Simulation summary

Calculations on a (10-13) slab of Ba2ThN2 [P-3m1] with r²SCAN+rVV10 yield a surface energy of 0.6 J/m².
Calculations on half-Heusler ZrIrSb with HSE06 hybrid DFT yield a calculated least direct gap of 2.54 eV. In experiments on it, the smallest direct gap is 1.9 eV (powder, diffuse reflectance).
With DFT (PBE), we obtain for the (201) surface of Rb3Cu8S6 [C2/m] a work function of 3.5 eV.
With a learned potential, on slabs that it relaxed and DFT didn't, we obtain for Hg2Zr5N4 [P-3m1] a mean surface energy of the equilibrium shape, from slabs that a learned potential relaxed and DFT didn't of 1.54 J/m², a share of the equilibrium shape on its main form of face, from slabs that a learned potential relaxed and DFT didn't of 64 %, a flatness of the equilibrium shape, from slabs that a learned potential relaxed and DFT didn't of 1.42, an elongation of the equilibrium shape, from slabs that a learned potential relaxed and DFT didn't of 1 and a sphericity of the equilibrium shape, from slabs that a learned potential relaxed and DFT didn't of 0.85.
Calculations on TlCu5Se3 [P4/mmm] (temperature: 800) with PET-MAD corrected by r²SCAN, by classical dynamics at 300 K yield a linear thermal expansion at 300 K in dynamics under a potential corrected by DFT of 27.6 10⁻⁶/K.
With VASP (PBEsol), we obtain for GaSe:Be ([Be] = 10^18 cm⁻³, growth temperature 900 °C, anion share 0.75) a log10 of the holes per cm³ of 17.27, an acceptor level of 0.115 eV, a log10 of the compensating charge per cm³ of 17.49 and a supersaturation of -0.0949 eV.
Calculations on Pd2B [Pnnm] with r2SCAN meta-GGA yield a density of 9.76 g/cm³, an energy above competing phases of -32 meV/atom, a cohesive energy of 5.07 eV/atom and a states at Fermi level of 0.26 per eV per atom. When Pd2B (Pnnm) is measured, the density is 9.93 g/cm³ (orthorhombic, theoretical density).
Calculations on AcAl11SiO17N2 [Cmc2_1] with HSE06 hybrid DFT yield a calculated least direct gap of 6.37 eV.
With r2SCAN meta-GGA, we obtain for TiNiPt2 [I4/mmm] an energy of formation of -0.8 eV per atom.
Calculations on Nb5Se6S4 [P-6m2] with DFT (PBE) yield a volume of 23 Å³ per atom.
Calculations on NaLiAl2O4 [R-3m] with HSE06 hybrid DFT yield a calculated least direct gap of 7.44 eV.
With DFT (PBE), we obtain for lanthanum aluminum germanide (LaAlGe) [I4_1md] a volume of 24 Å³ per atom. As measured, it has a volume of 23.23 Å³/atom (diffraction).
Calculations on a 20 µm 4H-B2AsP drift layer doped at 7×10¹⁵ cm⁻³ with DFT (PBEsol) yield an energy above the binaries of 24.9 meV per atom.
With an optimally tuned hybrid (PBE-based), we obtain for LiCaH3 [Pm-3m] a calculated excess of the least direct gap over the band gap, by the optimally tuned hybrid of 1.47 eV, a tuned share of exact exchange at short range of 34.5 % and a spread of the Wannier function that it's tuned on of 1.59 Å².
Calculations on Zr3Si5-contacted silicon with 1/3 B occupancy of plane 1 at a doping level of 2.5×10²⁰/cm³ with VASP (PBE) yield an electron barrier of 0.0195 eV, a Fermi level's depth in the slab's own bands of 0.00 eV and a log10 of the p-type contact resistivity of -8.28 Ω cm².
With our DFT code (PBE), we obtain for Pt3Ag on Ir(111) at 150 °C and +2% strain a d-band centre of -2.49 eV, a lowest exchange energy with the second layer of 0.89 eV, a M-CO stretch of atop CO of 484 cm⁻¹, a desorption temperature of 435 K and a CO coverage of 0.50 ML.
Calculations on CuHgIO6 [C2/m] with r²SCAN+rVV10 yield a density of 6.18 g/cm³, an energy above competing phases of 101 meV/atom and a cohesive energy of 2.94 eV/atom.
With HSE06 hybrid DFT, we obtain for Tl2AgI3 [R-3] a calculated least direct gap of 3.29 eV.
Calculations on InAs–GaAs mixed crystal with 47% GaAs and Be impurities at a density of 10^18.85 cm⁻³ (growth conditions: 900 °C, anion share 0.6) with VASP (PBEsol with hybrid band edges) yield a log10 of the holes per cm³ of 18.85, a log10 of the compensating charge per cm³ of 16.5, a log10 of the solubility per cm³ of 19.89 and a supersaturation of -0.477 eV.
Calculations on BaSiAs2 [C2/m] with HSE06 hybrid DFT yield a calculated least direct gap of 1.94 eV.
Calculations on CdP2H6I2 [C2/m] with DD-r²SCANH with spin-orbit coupling yield an excess of the least direct gap over the band gap by DD-r2SCANH of 0.01 eV.
With r²SCAN with spin-orbit coupling in second variation, we obtain for GdSBr [Pmmn] an orbital moment of the most magnetic atom in r2SCAN of 0.014 μB.
With r2SCAN meta-GGA, we obtain for Mo2As3 [C2/m] a density of 7.93 g/cm³, an energy above competing phases of -18 meV/atom, a cohesive energy of 4.27 eV/atom and a states at Fermi level of 0.36 per eV per atom.
Calculations on Co2PtCu [P-3m1] with r2SCAN meta-GGA (remark: the magnetic order is undecided) yield a largest atomic moment of 2.11 μB, a magnetisation of 1.02 T, a size of the spin polarisation at Fermi level of 67 % and a lead of parallel spins over the best other order of 1 meV per magnetic atom.
With r²SCAN+rVV10, we obtain for MoH2 [Fm-3m] a volume of 7 Å³ per atom.
With DFT (PBE), we obtain for Ca7Ni11In2 [P-3m1] an energy of formation of -0.2 eV per atom.
With r2SCAN meta-GGA, we obtain for LaCuI4 [I4_1/a] an energy of formation of -1.2 eV per atom.
Calculations on RbBi2Br7 [P-1] with r²SCAN+rVV10 yield a density of 5.05 g/cm³, an energy above competing phases of 6 meV/atom and a cohesive energy of 2.70 eV/atom.
Calculations on SnS–SnSe mixed crystal with 30% SnSe and Na impurities at a density of 10^18.4 cm⁻³ (growth conditions: 300 °C, anion share 1) with VASP (PBEsol) (remark: in holes, at the solubility limit) yield a log10 of the doping limit per cm³ of 20.16.
With r²SCAN+rVV10, we obtain for Zr3Tl2P2 [P-3m1] a net moment of 0.1 μB per atom.
Calculations on indium(I) bromide (InBr) [Cmcm] with r²SCAN+rVV10 yield a calculated least direct gap of 1.42 eV. Measurements on InBr (Cmcm) find a smallest direct gap of 2.33 eV (2 K, polarised reflection).
Calculations on davemaoite (calcium metasilicate) [Pm-3m] with r²SCAN+rVV10 yield a hole self-trapping energy of 0.20 eV and a depth of the self-trapped hole's level of 1.26 eV.